DFT results

r2SCAN+rVV10 run on HgSiTe2 (I4/mcm) finished: Wulff-shape surface energy Σγ_hkl A_hkl/ΣA_hkl = 0.26 J/m², proportion of the equilibrium particle surface occupied by the dominant facet type = 34 %, flatness of the equilibrium crystal habit = 1, elongation of the Wulff shape = 3.22, particle sphericity from the Wulff construction = 0.82, 5 nm particle formation energy = 0.068 eV/atom
r2SCAN run on (110) Ni6OsZn surface (Fm-3m, #225) finished: surface energy per unit area = 2.53 J/m²
r2SCAN+D4 run on AgCuS4Sb2 (Pmc21, #26) finished: mass density = 5.16 g/cm^3, decomposition energy (negative if stable) = 12 meV atom⁻¹
HSE06 run on FeMgO12Si4Sr2 (I4, #79) finished: calculated minimum direct band gap = 4.48 eV
r2SCAN run on AlPSZn (Pca21, #29) finished: mean atomic volume = 20.0 Å³ per atom
HSE06 run on ordered Mg0.5Zn0.5O (I41/amd, #141) finished: net spin moment = 0.00 Bohr magnetons per atom
HSE06 run on BaSi2O5 (Pnma) finished: calculated minimum direct band gap = 6.75 eV, mass density = 3.72 g/cm^3, decomposition energy (negative if stable) = -3 meV atom⁻¹; vs measured: density 3.7 g/cm³ (sanbornite (β, orthorhombic))
r2SCAN+rVV10 run on CsAc3SbAsTe2 (P2/m) finished: net spin moment = 0.00 Bohr magnetons per atom
optB86b-vdW run on ErGaS3 (Ama2, #40) finished: mass density = 4.47 g/cm^3, decomposition energy (negative if stable) = 58 meV atom⁻¹
r2SCAN run on (001) Ag2GeHgS4 surface (I-42m, #121) finished: VBM depth below vacuum = 5.32 eV
HSE06 run on Li6MgHf2Zr2N8 (R-3m) finished: calculated Eg = 2.64 eV
r2SCAN+rVV10 run on NaCu2SbS4 (I-4), (101) surface (remark: may be polar) finished: surface energy per unit area = 0.50 J/m²
G0W0@r2SCAN run on C3Sc4 (I-43d, #220) finished: calculated Eg^QP (G₀W₀) = 0.99 eV
r2SCAN run on Tl2TiF6 (P63mc) finished: compression modulus = 27 GPa
r2SCAN+rVV10 run on Mn3O18Te3Y2 (R32, #155) finished: mean atomic volume = 12.3 Å³ per atom
r2SCAN+rVV10 run on CsTe2Zr3 (P4/nmm, #129) finished: net spin moment = 0.00 Bohr magnetons per atom
r2SCAN run on Hg3Zn2Be5Te10 (I-42d) finished: mass density = 6.30 g/cm^3, decomposition energy (negative if stable) = 21 meV atom⁻¹, E_coh per atom = 2.69 eV/atom
r2SCAN+rVV10 run on CaLu2S6Zr (C2/m, #12) finished: elastic shear modulus = 33 GPa, E-modulus = 80 GPa
r2SCAN+U run on CuFe5O9 (P-1, #2) finished: elastic shear modulus = 92 GPa, E-modulus = 242 GPa
r2SCAN run on weberite-type O7TaY3 (C2221, #20) finished: mean atomic volume = 13.3 Å³ per atom; vs measured: volume 13.17 Å³/atom (diffraction)
r2SCANh run on Bi12HfO36Sc10Sr (P1, #1) finished: net spin moment = 0.00 Bohr magnetons per atom
HSE06 run on AsCd3Cu8GdGe4Se11Te4 (Pm, #6) finished: calculated Eg = 0.80 eV
r2SCAN+rVV10 run on (11-1) Cs12FH11S6Se4Te surface (Pm, #6) finished: surface energy per unit area = 0.26 J/m²
RPBE run on (001) La22OTe46ThY surface (P1, #1) (remark: on the OTe11 side of (001), N next to La, H to O) finished: dissociative chemisorption energy of NH3 with fragments on neighbouring sites at the RPBE level = 0.42 eV